Simulation summary

zirconium cobalt germanide Zr₂CoGe (No. 11), biaxially strained by -0.5% in the (010) plane by PET-OMat-S (machine-learned potential) -> volume 17.9 Å³/atom
intermetallic CoNi₅ (No. 189), biaxially strained by -1% in the (0001) plane by EAM (force field) -> energy relative to the unstrained cell 2.750 meV/atom, mean in-plane stress, positive in tension -4.091 GPa
Au2InAsSe4 (I-4) by DFT (PBEsol) -> volume 27.0 Å³/atom
manganese aluminium boride MAB phase (No. 65), magnetic moments in a 120° spiral by DFT-LDA (remark: doubtful) -> volume 8.6 Å³/atom [measured: Mn2AlB2 (Cmmm): volume 9.35 Å³/atom (diffraction)]
In3BP3As (Amm2) by hybrid DFT (HSE06) -> computed smallest direct gap 0.413 eV, hole mass (harmonic mean over directions) 0.149 m_e
magnesium tin lead telluride MgSn₂PbTe₄ (No. 10) by WC -> shear modulus (Hill average) 26.25 GPa, Young's modulus (Hill average) 66.68 GPa, Poisson's ratio (Hill average) 0.270, longitudinal speed of sound in a polycrystal 3.565 km/s, transverse speed of sound in a polycrystal 2.001 km/s, elastic Debye temperature 211.0 K
FeCo6Pt7 (C2/m) by DFT (PBEsol) -> magnetic moment 1.17 μB/atom
yttrium nickel germanide Y₆NiGe₂ (No. 189), (10-10) in-plane biaxial strain of +2%, no out-of-plane cell relaxation by HISS -> computed band gap 0.00 eV
intermetallic MoPt₃Cu₂ (No. 123), biaxially strained by +1% in the (001) plane by PBEsol+SOC -> density of states within about 0.2 eV of the Fermi level 0.676 states/eV per atom
intermetallic Ta₆W₅Nb (No. 71), biaxially strained by -0.5% in the (001) plane by HISS -> computed band gap 0.00 eV
intermetallic Co₂PtCu₈ (No. 12) by EAM (force field) -> volume 11.6 Å³/atom
Ge3N (Cmmm) by rev-vdW-DF2 -> lowest optical phonon at the zone centre (negative if imaginary) -142.8 cm⁻¹
Mg4CdHgTe6 (P1) by DFT (PBEsol) -> volume 33.7 Å³/atom
InGa₃As₃Bi (No. 160) by MACE-MPA-0 (machine-learned potential) -> bulk modulus 42 GPa
intermetallic MnFePt₂Ni₄ (No. 25), biaxially strained by +0.8% in the (001) plane by BEEF-vdW -> magnetic moment 1.23 μB/atom
hafnium telluride Hf₅Te₄ (No. 87), biaxially strained by +1% in the (001) plane by DFT (r2SCAN) -> density of states within about 0.2 eV of the Fermi level 0.509 states/eV per atom, energy relative to the unstrained cell 1.514 meV/atom, mean in-plane stress, positive in tension 0.882 GPa
intermetallic Co₃Pt (No. 187) by DFT (r2SCAN) -> magnetic moment 1.46 μB/atom
SbTe₂ (No. 12) by DFT (PBEsol) -> computed band gap 0.00 eV
GeMg₄O₅ (No. 139), under 15 GPa pressure by DFT (r2SCAN) -> refractive index at 589 nm 1.985, refractive index at 193 nm 1.994, extinction coefficient at 193 nm 0.303
intermetallic TaTiRu₂ (No. 51), biaxially strained by +0.5% in the (010) plane by DFT (r2SCAN) -> volume 15.5 Å³/atom
potassium manganese trichloride (No. 221), under 1 GPa pressure by hybrid DFT (HSE06) -> electron effective mass 0.34 m_e
Ga₃AlBAs₅ (No. 160) by DFT (r2SCAN) -> shear modulus (Hill average) 50.71 GPa, Young's modulus (Hill average) 125.4 GPa, elastic constant C11 146.6 GPa, elastic constant C12 45.95 GPa, elastic constant C13 37.55 GPa
titanium monosilicide (No. 65) by DFT (r2SCAN) -> density of states within about 0.2 eV of the Fermi level 0.540 states/eV per atom, mean Fermi velocity 4.818 10⁵ m/s, shear modulus (Hill average) 52.55 GPa, Young's modulus (Hill average) 139.8 GPa, Poisson's ratio (Hill average) 0.330, longitudinal speed of sound in a polycrystal 6.890 km/s [measured: TiSi (Pnma): Young's modulus 214.84 GPa]
FePd (R-3m) by MACE-MPA-0 (machine-learned potential) -> formation energy 0.01 eV/atom